Calculated properties

1. Co9ZnGa2 (P4/mmm), at 12 GPa: GAM volume 11.0 Å³ per atom
2. 3R-AgInO2: optPBE-vdW volume 15.4 Å³ per atom; vs measured: volume 14.63 Å³/atom (diffraction)
3. Cd6Ni2Pt (P-3m1): r²SCAN volume 17.5 Å³ per atom
4. WN (P63/mmc): mBEEF volume 9.9 Å³ per atom; vs measured: WN (P-6m2): volume 10.23 Å³/atom (diffraction)